DFT-PBE predicts that cubic antiperovskite ZnNi3N has a lattice constant a of 3.768 Å, a density of 7.931 g cm⁻³ and a mean nearest-neighbor separation of 2.040 Å. Measurements on ZnNi3N (Pm-3m) find a = 3.765 Å (298 K, powder X-ray diffraction).
DFT-PBEsol predicts that rutile TiO2 (P42/mnm) has a lattice constant a of 4.594 Å, a lattice parameter c of 2.943 Å, a density of 4.270 g cm⁻³, a mean nearest-neighbor separation of 1.944 Å and a shortest interatomic distance involving Ti of 1.944 Å. When TiO2 (P42/mnm) is measured, a = 4.584, c = 2.953 Å (rutile) and the density is 4.25 g/cm³ (rutile, synthetic).
PBE+U predicts that the potassium chromium vanadium oxide KCrVO5 (Pmn21) has a lattice constant a of 3.848 Å, a b-axis lattice constant of 5.885 Å and a lattice parameter c of 10.91 Å.
DFT-PBE gives the sodium iron nitride NaFeN (P63mc) a lattice constant a of 3.008 Å, a lattice parameter c of 9.872 Å, a density of 3.985 g cm⁻³, a mean nearest-neighbor separation of 2.067 Å, a shortest bond length from Fe to its first coordination sphere of 1.797 Å and a longest Fe bond length in the first coordination shell of 1.797 Å.
DFT-PBEsol predicts that ordered In0.5Ga0.5N (P3m1) has a lattice constant a of 3.354 Å, a lattice parameter c of 5.500 Å, a density of 6.587 g cm⁻³, a mean nearest-neighbor separation of 1.993 Å, a shortest bond length from In to its first coordination sphere of 2.103 Å and a longest In bond length in the first coordination shell of 2.171 Å.
DFT-PBEsol gives the iron nickel boride FeNiB (Fmmm) (-0.5% biaxial strain in the (100) plane) a lattice constant a of 4.169 Å, a b-axis lattice constant of 6.934 Å, a lattice parameter c of 7.088 Å, a density of 8.127 g cm⁻³, a mean nearest-neighbor separation of 2.108 Å and a shortest bond length from Ni to its first coordination sphere of 2.104 Å.
DFT-PBEsol gives the lanthanum gold gallium antimonide La2Au4GaSb (R-3m) (-2.4% biaxial strain in the (10-10) plane) a lattice constant a of 5.189 Å, a lattice parameter c of 23.67 Å, a density of 11.80 g cm⁻³, a mean nearest-neighbor separation of 2.851 Å, a shortest bond length from La to its first coordination sphere of 2.972 Å and a longest La bond length in the first coordination shell of 3.617 Å.
PBE+D3(BJ) predicts that AgSbPCl (Amm2) (at 1.5 GPa) has a lattice constant a of 3.952 Å, a b-axis lattice constant of 3.774 Å, a lattice parameter c of 22.27 Å, a density of 5.920 g cm⁻³, a mean nearest-neighbor separation of 2.602 Å and a shortest bond length from Sb to its first coordination sphere of 2.627 Å.
DFT-PBEsol predicts that the lithium bismuth chloride LiBiCl6 (R-3) (-1% uniaxial strain along [0001]) has a lattice constant a of 6.296 Å, a lattice parameter c of 16.98 Å, a density of 3.663 g cm⁻³, a mean nearest-neighbor separation of 2.514 Å, a shortest bond length from Bi to its first coordination sphere of 2.508 Å and a longest Bi bond length in the first coordination shell of 2.508 Å.
rev-vdW-DF2 predicts that Ge3Br2I4 (P-3m1) (-1% biaxial strain in the (0001) plane) has a lattice constant a of 4.129 Å, a lattice parameter c of 20.32 Å, a density of 4.901 g cm⁻³, a mean nearest-neighbor separation of 2.950 Å, a shortest bond length from Ge to its first coordination sphere of 2.855 Å and a longest Ge bond length in the first coordination shell of 2.998 Å.
DFT-PBEsol predicts that the manganese iron indium oxide MnFeIn4O8 (F-43m) (remark: not the ground state) has a lattice constant a of 8.990 Å, a density of 6.382 g cm⁻³, a mean nearest-neighbor separation of 2.080 Å, a shortest bond length from Fe to its first coordination sphere of 2.020 Å and a longest Fe bond length in the first coordination shell of 2.020 Å.
DFT (LDA) gives AlGeSiO6 (P2) (+0.8% biaxial strain in the (001) plane) a lattice constant a of 5.242 Å, a b-axis lattice constant of 5.968 Å, a lattice parameter c of 5.195 Å, a density of 2.603 g cm⁻³, a mean nearest-neighbor separation of 1.664 Å and a shortest bond length from Ge to its first coordination sphere of 1.726 Å.
DFT (LDA) predicts that the gallium aluminum nitride Ga2AlN3 (P3m1) (+1.2% uniaxial strain along [11-20]) has a lattice constant a of 3.130 Å, a lattice parameter c of 15.21 Å, a density of 5.320 g cm⁻³, a mean nearest-neighbor separation of 1.904 Å, a shortest bond length from Ga to its first coordination sphere of 1.919 Å and a longest Ga bond length in the first coordination shell of 1.943 Å.
DFT-PBEsol gives ordered Cd0.25Zn0.75S (P-43m) a lattice constant a of 5.479 Å, a density of 4.410 g cm⁻³ and a mean nearest-neighbor separation of 2.355 Å.
PBE+U gives the lanthanum cadmium chromium oxide LaCdCr3O7 (Cmm2) a lattice constant a of 10.87 Å, a b-axis lattice constant of 11.31 Å and a lattice parameter c of 5.547 Å.
DFT-PBEsol gives Si3C (Pmn21) a lattice constant a of 3.362 Å, a b-axis lattice constant of 5.777 Å, a lattice parameter c of 6.051 Å, a density of 2.720 g cm⁻³ and a mean nearest-neighbor separation of 1.925 Å.
DFT (LDA) predicts that ordered Sn0.25Si0.75O2 (R3m) has a lattice constant a of 5.383 Å, a lattice parameter c of 27.24 Å, a density of 2.412 g cm⁻³ and a mean nearest-neighbor separation of 1.617 Å.
DFT-PBE predicts that 4H-Ge (P63/mmc) (started as P63/mmc) has a lattice constant a of 4.075 Å, a lattice parameter c of 13.34 Å, a density of 5.031 g cm⁻³, a mean nearest-neighbor separation of 2.493 Å and a shortest interatomic distance involving Ge of 2.490 Å. Measurements on it find a = 3.99, c = 13.107 Å (4-layer polytype, powder X-ray diffraction refinement). Measurements on Ge (fcc, Fd-3m) find a density of 5.32 g/cm³ (293 K).
DFT-PBE gives Ga2TeS (Ima2) (-1.5% biaxial strain in the (001) plane) a lattice constant a of 6.248 Å, a b-axis lattice constant of 7.482 Å, a lattice parameter c of 9.029 Å, a density of 4.707 g cm⁻³, a mean nearest-neighbor separation of 2.596 Å and a shortest bond length from S to its first coordination sphere of 2.331 Å.
DFT-PBE predicts that the Fe-Co-Ni compound Fe3CoNi2 (C2/m) (-1% uniaxial strain along [001]) has a lattice constant a of 7.831 Å, a b-axis lattice constant of 3.638 Å, a lattice parameter c of 4.954 Å, a density of 8.447 g cm⁻³, a mean nearest-neighbor separation of 2.471 Å and a shortest bond length from Ni to its first coordination sphere of 2.468 Å.
PBE+D3(BJ) predicts that the zirconium tin selenide Zr2Sn3Se10 (C2/m) has a lattice constant a of 13.84 Å, a b-axis lattice constant of 3.790 Å, a lattice parameter c of 14.52 Å, a density of 5.827 g cm⁻³, a mean nearest-neighbor separation of 2.704 Å and a lattice angle β of the conventional cell of 96.21 °.
DFT-PBEsol predicts that the Mn-Fe-Pt-Ni compound MnFePtNi5 (Immm) (+2% uniaxial strain along [001]) has a lattice constant a of 5.030 Å, a b-axis lattice constant of 5.030 Å, a lattice parameter c of 7.282 Å, a density of 10.80 g cm⁻³, a mean nearest-neighbor separation of 2.515 Å and a shortest bond length from Ni to its first coordination sphere of 2.515 Å.
DFT-PBE predicts that an atomically thin sheet of ordered Ge0.5Sn0.5I2 has a lattice constant a of 4.422 Å, a b-axis lattice constant of 7.733 Å, a mean nearest-neighbor separation of 3.078 Å, an out-of-plane distance between the outermost atoms of 3.654 Å, a shortest bond length from Ge to its first coordination sphere of 3.050 Å and a longest Ge bond length in the first coordination shell of 3.058 Å.
DFT-PBEsol gives the W-Mn-Pt compound W3Mn3Pt2 (P-6m2) a lattice constant a of 5.470 Å, a lattice parameter c of 4.237 Å, a density of 16.74 g cm⁻³, a mean nearest-neighbor separation of 2.587 Å, a shortest bond length from Mn to its first coordination sphere of 2.512 Å and a longest Mn bond length in the first coordination shell of 2.958 Å.
DFT-PBEsol predicts that an atomically thin sheet of GaInSSe has a lattice constant a of 3.790 Å, a mean nearest-neighbor separation of 2.493 Å and an out-of-plane distance between the outermost atoms of 4.993 Å.
PBE+U predicts that NiAl2F9 (Cmcm) has a lattice constant a of 7.060 Å, a b-axis lattice constant of 12.32 Å and a lattice parameter c of 7.266 Å.
DFT-PBE gives chalcopyrite GaCuTe2 (+0.75% uniaxial strain along [001]) a lattice constant a of 6.077 Å, a lattice parameter c of 12.26 Å, a density of 5.702 g cm⁻³, a mean nearest-neighbor separation of 2.617 Å, a shortest bond length from Cu to its first coordination sphere of 2.594 Å and a longest Cu bond length in the first coordination shell of 2.594 Å. As measured, unstrained GaCuTe2 (chalcopyrite, I-42d) has a = 6.013, c = 11.92 Å and a density of 5.99 g/cm³.
DFT-PBE gives Cr12B3As2P4 (Pm) a lattice constant a of 9.130 Å, a b-axis lattice constant of 3.388 Å, a lattice parameter c of 9.135 Å and a lattice angle β of the conventional cell of 119.9 °.
DFT-PBE gives the titanium tantalum oxide TiTaO4 (Pmn21) a lattice constant a of 3.012 Å, a b-axis lattice constant of 9.578 Å, a lattice parameter c of 4.770 Å, a density of 7.066 g cm⁻³, a mean nearest-neighbor separation of 1.978 Å and a shortest bond length from O to its first coordination sphere of 1.938 Å.
DFT-PBE gives ZrTiPt2Si4 (Pm) a lattice constant a of 5.256 Å, a b-axis lattice constant of 4.053 Å, a lattice parameter c of 5.748 Å, a density of 8.702 g cm⁻³, a mean nearest-neighbor separation of 2.574 Å and a lattice angle β of the conventional cell of 90.23 °.
DFT-PBEsol predicts that NbWTi2O8 (Pm) (+1.2% biaxial strain in the (100) plane) has a lattice constant a of 4.684 Å, a b-axis lattice constant of 2.926 Å, a lattice parameter c of 9.614 Å, a density of 6.308 g cm⁻³, a mean nearest-neighbor separation of 1.959 Å and a shortest bond length from O to its first coordination sphere of 1.909 Å.
DFT-PBE gives CuAg2ClBr2 (P3m1) a lattice constant a of 3.935 Å, a lattice parameter c of 9.895 Å, a density of 5.939 g cm⁻³ and a mean nearest-neighbor separation of 2.766 Å.